DFT results

r2SCAN run on ordered Mg₀.₅Cd₀.₅O [Pna2₁] finished: formation energy per atom = -2.02 eV atom⁻¹
r2SCAN run on Co3IrN [Pm-3m] finished: calculated bandgap energy = 0.00 eV
r2SCAN+rVV10 run on BaN₂ [C2/c] finished: density ρ = 5.03 g/cm³
r2SCAN run on Th₂COCl₂ [P-4m2] finished: density ρ = 7.84 g/cm³, formation energy ΔEcp relative to the most competing phases = -35 meV/atom, E_coh per atom = 6.54 eV atom⁻¹
r2SCAN run on YCu2 [Imma] finished: α_sol (flat surface) = 32 %, quasi-static Q_LSPR (−ε1/ε2) at 555 nm = 0.91, reflectivity at 555 nm = 63 %, visible light transmission (VLT) at 10 nm film thickness = 40 %, variation of reflectance R with polarisation at 555 nm = 9 points, ratio of the second-largest to the largest principal plasma energy = 0.74
r2SCAN+D4 run on AuSbTe [Pca2₁] finished: net magnetization = 0.00 μB/atom
r2SCAN+rVV10 run on LaPaN₂Se [P4mm] finished: density ρ = 7.25 g/cm³, E_coh per atom = 6.73 eV atom⁻¹
r2SCAN run on NbOCl3 [P-421m] finished: V/N = 24.7 Å³/atom; vs measured: volume 23.43 Å³/atom (diffraction)
GW (G₀W₀@r2SCAN) run on ordered Sr₀.₅Ca₀.₅As [P-62m], start: r²SCAN finished: calculated bandgap energy = 1.04 eV
r2SCAN run on defect chalcopyrite CdGa2Se4 [I-4] finished: calculated bandgap energy = 1.95 eV; vs measured: band gap 2.43 eV (single crystal, photoelectric measurements)
r2SCAN, for one domain at 0 K run on LiTaWO₆ [R3] finished: absolute value of the piezoelectric charge constant d33 along the c axis = 9.5 pC/N
r2SCAN+rVV10 run on Ni₃GeTe₂ [P6₃/mmc] finished: net magnetization = 0.00 μB/atom
r2SCAN run on BaCu₂O₂ [I4₁/amd] finished: electron density-of-states effective mass = 0.41 m₀, effective electron mass mn* in the direction of lowest mass = 0.30 m₀, m*e along the heaviest axis = 0.84 m₀, energy separation to the next conduction band at the CBM = 0.74 eV, density of states effective mass of holes mdh = 2.14 m₀, hole effective mass in the lightest direction = 0.73 m₀
PBEsol run on hexagonal BaAl₂Si₂O₈ [P-3c1] finished: net magnetization = 0.00 μB/atom
HSE06, on the structure from r2SCAN, of the electrons alone, at long wavelengths run on KNa₂B₃O₆ [Cc] finished: HSE06 refractive index = 1.516, HSE06-calculated refractive-index anisotropy Δn = 0.104
an independent-particle absorption spectrum (r2SCAN, shifted to HSE06's gap) run on Mg₂CdMoO₆ [R3], gap: HSE06, wavelength: 589, thickness: 500 finished: Abbe's number = 12.0
the Bethe-Salpeter equation (on r2SCAN's bands) run on Y₂O₂S [P6₃/mmc] finished: Eb^BSE (lowest singlet exciton) = 0.310 eV, splitting between the lowest singlet and the lowest bright exciton = 47 meV, total oscillator strength f_tot of the first bright exciton = 0.29 per nm³, E(S1) − E(T1) = 33.9 meV
r2SCAN, of the electrons alone, at long wavelengths run on K₃OI [Pm-3m] finished: birefringence Δn = 0.000, index of refraction (n) = 1.724
r2SCAN run on B2O3 [R3] finished: V/N = 12.6 Å³/atom; vs measured: B2O3 (P3121): volume 9.05 Å³/atom (diffraction)
anisotropic Eliashberg theory in r2SCAN run on Th4C3N [Pm-3m] finished: anisotropic Migdal–Eliashberg critical temperature Tc calculated with r²SCAN = 7.9 K
r2SCAN+rVV10 run on LuTe [P6₃/mmc] finished: density ρ = 9.26 g/cm³, formation energy ΔEcp relative to the most competing phases = 9 meV/atom, E_coh per atom = 4.86 eV atom⁻¹, Fermi-level density of states = 0.63 per eV per atom
r2SCAN run on Li₂PtH₂ [Immm] finished: electrical resistivity due to phonon scattering at 300 K in the direction of highest conductivity, calculated with r²SCAN = 2.66 μΩ cm, maximum-to-minimum directional resistivity ratio from the r²SCAN functional = 42.35, r2SCAN electron-phonon resistivity at 77 K in the Ziman approximation = 0.71 μΩ cm, phonon-limited (1/ρ)(dρ/dT) at T = 300 K from r2SCAN = 0.45 % per K, electron mean free time in the Drude model at 300 K = 49.6 fs, r2SCAN plasma frequency = 4.42 eV
vdW-DF3-opt2 run on Pb2TeI2 [P-3m1] finished: formation energy per atom = -0.52 eV atom⁻¹
r2SCAN+D4 run on Se₂Cl₂ [Aea2] finished: net magnetization = 0.00 μB/atom
r2SCAN run on ZrMo₃Tc₄ [Im-3m] finished: V/N = 15.6 Å³/atom
r2SCAN run on RbAlSe₂ [I-42d] finished: V/N = 30.2 Å³/atom
r2SCAN+rVV10 run on K₂SeS₄ [C2/m] finished: net magnetization = 0.00 μB/atom
r2SCAN+rVV10 run on K₂Si₂O₅ [C2/c] finished: density ρ = 2.49 g/cm³, formation energy ΔEcp relative to the most competing phases = 18 meV/atom, E_coh per atom = 5.61 eV atom⁻¹; vs measured: K2Si2O5 (orthorhombic): density 2.46 g/cm³
r2SCAN run on CsRb₂LuF₆ [P2₁/c] (remark: without LO-TO splitting) finished: ω_max(Γ) = 480 cm^-1
r2SCAN run on ScClF₂ [P4/mmm] (remark: without LO-TO splitting) finished: ω_max(Γ) = 452 cm^-1
rev-vdW-DF2 run on Bi₂SeI [R-3m] finished: formation energy per atom = -0.30 eV atom⁻¹
r2SCAN with independent particles and HSE06's gap, at long wavelengths run on In₂W₂O₇ [P-1] finished: static birefringence Δn (IPA) = 0.449, independent-particle refractive index in the long-wavelength limit = 2.45